First-principles data

compound	space group	measured	theory	cell volume per atom [Å³/atom]
Zr2GaSb3	P-4m2	-	DFT-r2SCAN	22.6
Tl-1201 (TlSr₂CuO₅)	-	-	r²SCAN+rVV10	13.4
BaAsO₂I	Ama2, #40	-	r²SCAN+rVV10	23.1
CsLaSe₆	P4/nbm, #125	-	DFT-r2SCAN	31.2
LiCaF₃	R3c, #161	-	DFT-r2SCAN	11.4
Mg₆SbPN₂	I4̄2m, #121	-	DFT-r2SCAN	15.4
Li₂VO₃(OH)	Pmn2₁, #31	-	DFT-r2SCAN	10.8
ThReB₄	Cmmm, #65	-	DFT-r2SCAN	11.2
ScO(OH)	P6₃mc, #186	-	r²SCAN+rVV10	10.4
Cs₂Mo₃As₃	P6̄m2, #187	-	r²SCAN+rVV10	27.8
Li₂HgSnSe₄	I4̄2m, #121	-	DFT-r2SCAN	26.2
CaY2H4O2	Imm2	-	r²SCANh	12.5
Cs₃AgAuI₅	Cc, #9	-	DFT-r2SCAN	45.4
Rb₂TlSn₃F₉	Amm2, #38	-	DFT-PBEsol	21.8
AuBr	Cmme	AuBr (I41/amd): volume = 27.85 Å³/atom (diffraction)	vdW-DF-cx	27.5
ZnC2H6	Pnnm	-	r²SCAN+rVV10	9.4
AgAuO₃	Cc, #9	-	r²SCAN+rVV10	12.7
Zr₂In₂Pb₅C	P3̄m1, #164	-	DFT-r2SCAN	25.1
Sr₂Pb₂Al₂O₇	P3̄m1, #164	-	DFT-HSE06	15.8
LiYPd2As2	P63/mmc	-	DFT-r2SCAN	17.3
Sr2SnSiO6	Fm-3m	-	DFT-r2SCAN	11.4
Na₂BaP₂	I4/mmm, #139	-	r²SCAN+rVV10	24.4
AcGaO₃	Cmcm, #63	-	DFT-HSE06	16.0
TaVH₃	P4/nmm, #129	-	DFT-r2SCAN	7.7